{"compound": "AgNb3", "space_group": "Pm-3n, No. 223", "method": "r²SCAN+rVV10", "shear modulus [GPa]": 61, "Young's modulus [GPa]": 165}
{"compound": "MgNaRbBr2Cl2", "space_group": "Pmc21, No. 26", "method": "r²SCAN", "shear modulus [GPa]": 13, "Young's modulus [GPa]": 32}
{"compound": "Gd2BaO4", "space_group": "Pnma, No. 62", "method": "r²SCAN", "shear modulus [GPa]": 57, "Young's modulus [GPa]": 148}
{"compound": "SnCdAgLiSe4", "space_group": "Pc, No. 7", "method": "r²SCAN", "shear modulus [GPa]": 13, "Young's modulus [GPa]": 35}
{"compound": "Tl2SiTe2Se", "space_group": "P21/c, No. 14", "method": "r²SCAN+rVV10", "shear modulus [GPa]": 9, "Young's modulus [GPa]": 24}
{"compound": "Cd3Li2SiTe3S3", "space_group": "P1, No. 1", "method": "r²SCAN", "shear modulus [GPa]": 17, "Young's modulus [GPa]": 44}
{"compound": "PbTl2S2", "space_group": "R-3m, No. 166", "method": "r²SCAN+rVV10", "shear modulus [GPa]": 16, "Young's modulus [GPa]": 42}
{"compound": "AlB2-type TaB2", "method": "r²SCAN", "shear modulus [GPa]": 205, "Young's modulus [GPa]": 507, "observed": "shear modulus = 228 GPa (powder), Young's modulus = 478 GPa (ceramic, 298 K, extrapolated to zero porosity)"}
{"compound": "BaC6F", "space_group": "P63/mmc, No. 194", "method": "r²SCAN", "shear modulus [GPa]": 81, "Young's modulus [GPa]": 204}
{"compound": "Zn3Te2Se", "space_group": "Cc, No. 9", "method": "r²SCAN+rVV10", "shear modulus [GPa]": 27, "Young's modulus [GPa]": 69}
{"compound": "Ta2ZnCu4SbO12", "space_group": "P1, No. 1", "method": "r²SCAN+U", "shear modulus [GPa]": 83.5, "Young's modulus [GPa]": 215}
{"compound": "bixbyite Al2O3", "space_group": "Ia-3, No. 206", "method": "r²SCAN", "shear modulus [GPa]": 142, "Young's modulus [GPa]": 354, "observed": "Al2O3 (corundum, R-3c): Young's modulus = 380 GPa (synthetic); Al2O3 (phase not stated): shear modulus = 155 GPa (300 K)"}
{"compound": "ZrBr2", "space_group": "R-3m, No. 166", "method": "r²SCAN+rVV10", "shear modulus [GPa]": 22, "Young's modulus [GPa]": 55}
{"compound": "VF2", "space_group": "Pnma, No. 62", "method": "r²SCAN+U", "shear modulus [GPa]": 20, "Young's modulus [GPa]": 54}
{"compound": "Ti4Li2C5", "space_group": "P-3m1, No. 164", "method": "GGA-PBEsol", "shear modulus [GPa]": 87, "Young's modulus [GPa]": 215}
{"compound": "Cu3AuO2", "space_group": "I4132", "method": "r²SCAN+U", "shear modulus [GPa]": 5, "Young's modulus [GPa]": 15}
{"compound": "Mo5MgO8", "space_group": "P21/c, No. 14", "method": "r²SCAN", "shear modulus [GPa]": 84, "Young's modulus [GPa]": 215}
{"compound": "Tc5W2Ge2", "space_group": "Cmcm, No. 63", "method": "r²SCAN", "shear modulus [GPa]": 103, "Young's modulus [GPa]": 277}
{"compound": "InYLuSbO7", "space_group": "Imma, No. 74", "method": "r²SCAN", "shear modulus [GPa]": 96, "Young's modulus [GPa]": 245}
{"compound": "YCo2B2", "space_group": "I4/mmm", "method": "GGA-PBEsol", "shear modulus [GPa]": 117, "Young's modulus [GPa]": 280}
{"compound": "Co2Ca3O7", "space_group": "Cmc21, No. 36", "method": "r²SCAN", "shear modulus [GPa]": 70, "Young's modulus [GPa]": 184}
{"compound": "AlTiMg2B8", "space_group": "P6/mmm, No. 191", "method": "r²SCAN", "shear modulus [GPa]": 149, "Young's modulus [GPa]": 352}
{"compound": "MoNb2O8", "space_group": "Cmm2, No. 35", "method": "r²SCAN+rVV10", "shear modulus [GPa]": 94, "Young's modulus [GPa]": 238}
{"compound": "rock-salt ZrN", "space_group": "Fm-3m, No. 225", "method": "GGA-PBEsol", "shear modulus [GPa]": 161, "Young's modulus [GPa]": 404, "observed": "shear modulus = 160 GPa, Young's modulus = 510 GPa (fcc)"}